Ga₄Co₂Fe [I4/mmm, tetragonal] by DFT (r2SCAN) (remark: doubtful) => a 5.676 Å, unit cell dimension c 5.768 Å
Ga₃AgSr₂ [Fmmm, orthorhombic], Zn-on-Ga substitution (site 1 of 2), site fraction 1/18 by DFT (r2SCAN) => a 8.708 Å, cell parameter along the b axis 9.058 Å, unit cell dimension c 15.63 Å, avg. dopant–NN distance (3 neighbors) 2.585 Å, volume change per atom -0.003 %
Fe₃Se₄ [R-3, rhombohedral] by DFT-PBEsol => a 9.015 Å, unit cell dimension c 10.16 Å
Ga₁₂Mg [Im-3, cubic] by DFT (r2SCAN) => a 7.778 Å
NaBi2 [Fd-3m], Sn substituting for Bi, 1 in 16 by DFT (r2SCAN) => a 9.315 Å, avg. dopant–NN distance (6 neighbors) 3.229 Å, volume change per atom -0.572 %
Y₂La₉Ca [P4/mmm, tetragonal] by DFT (r2SCAN) => a 5.285 Å, unit cell dimension c 15.89 Å
In₂CoSc₃ [P4/mmm, tetragonal] by DFT-PBEsol => a 3.155 Å, unit cell dimension c 11.66 Å, ρ_calc 6.061 g/cm3, mean nearest-neighbor separation 2.886 Å, mean Co–neighbor distance (8 nearest neighbors) 2.687 Å
ordered ZrTiGe₀.₅Si₀.₅ [P4mm, tetragonal] by DFT (r2SCAN) => a 3.812 Å, unit cell dimension c 7.379 Å
Zn2Ge2PAs3 [C2], Bi substituting for Ge, 1 in 8 by DFT (r2SCAN) => a 12.55 Å, cell parameter along the b axis 5.668 Å, unit cell dimension c 5.646 Å, avg. dopant–NN distance (4 neighbors) 2.725 Å, volume change per atom 2.845 %
SnSi₆CGe₆ [Cm, monoclinic], P-on-Ge substitution (site 6 of 6), site fraction 1/18 by DFT (r2SCAN) => a 16.60 Å, cell parameter along the b axis 3.874 Å, unit cell dimension c 9.422 Å, avg. dopant–NN distance (4 neighbors) 2.431 Å, volume change per atom -0.629 %
HfSc₃C₂S₂ [P3m1, trigonal] by DFT (r2SCAN) => a 3.428 Å, unit cell dimension c 11.95 Å
Ir₂Mo [Cmcm, orthorhombic] by DFT (r2SCAN) => a 2.760 Å, cell parameter along the b axis 14.38 Å, unit cell dimension c 4.387 Å, ρ_calc 18.33 g/cm3, mean nearest-neighbor separation 2.707 Å, closest atom–atom distance 2.700 Å
SnWS₃Se [Pmm2, orthorhombic] by rVV10 (remark: doubtful: the k-mesh, or the interpolation on it, may be too coarse) => a 3.452 Å, cell parameter along the b axis 11.26 Å, unit cell dimension c 6.855 Å
CdHgSeTe [P-4m2], Zn substituting for Cd, 1 in 8 by DFT (r2SCAN) => a 4.491 Å, unit cell dimension c 12.60 Å, avg. dopant–NN distance (4 neighbors) 2.580 Å, volume change per atom -1.381 %
Hf2CuGa [Fm-3m] by DFT (r2SCAN) => a 6.517 Å
Nb₃Al₄C₆ [R-3m, rhombohedral] by DFT (r2SCAN) => a 3.259 Å, unit cell dimension c 47.81 Å
MnTe₂ [P-3m1, trigonal] by rVV10 => a 3.933 Å, unit cell dimension c 6.029 Å, ρ_calc 6.375 g/cm3, mean nearest-neighbor separation 2.732 Å, average interlayer spacing 6.029 Å; vs measured: MnTe2 (Pa-3): density 6.15 g/cm³ (from lattice constant)
GaPtIrMn [I-4m2, tetragonal], Cd-on-Ga substitution, site fraction 1/8 by DFT (r2SCAN) => a 4.058 Å, unit cell dimension c 6.989 Å, avg. dopant–NN distance (12 neighbors) 2.784 Å, volume change per atom 1.082 %
Ag2PbSnCl6 [R3], I substituting for Cl (site 1 of 2), 1 in 24 by DFT-PBEsol => a 7.127 Å, unit cell dimension c 18.46 Å, avg. dopant–NN distance (4 neighbors) 3.006 Å, volume change per atom 1.544 %
gamma2-Al₈Mn₅, Re-on-Mn substitution (next to 6 Al and 6 Mn), site fraction 1/10 by DFT (r2SCAN) => a 12.84 Å, unit cell dimension c 7.923 Å, avg. dopant–NN distance (12 neighbors) 2.721 Å, volume change per atom 1.149 %
ZnIr₄Ca₂P₃ [P-4m2, tetragonal] by DFT (r2SCAN) => a 4.069 Å, unit cell dimension c 9.819 Å
InZnZr₂ [I4/mmm, tetragonal] by DFT (r2SCAN) => a 4.389 Å, unit cell dimension c 8.391 Å, ρ_calc 7.453 g/cm3, mean nearest-neighbor separation 3.036 Å, closest atom–atom distance 3.036 Å
ordered Cs₂AuAs₀.₅Sb₀.₅ [Amm2, orthorhombic], Se-on-Sb substitution, site fraction 1/4 by DFT (r2SCAN) => a 6.891 Å, cell parameter along the b axis 11.32 Å, unit cell dimension c 7.954 Å, avg. dopant–NN distance (2 neighbors) 2.661 Å, volume change per atom -2.457 %
PdNbSi [Pnma, orthorhombic] by DFT (r2SCAN) => a 6.458 Å, cell parameter along the b axis 3.755 Å, unit cell dimension c 7.451 Å; vs measured: a = 6.43, b = 3.767, c = 7.444 Å (Guinier powder X-ray diffraction, on the paper's own axes)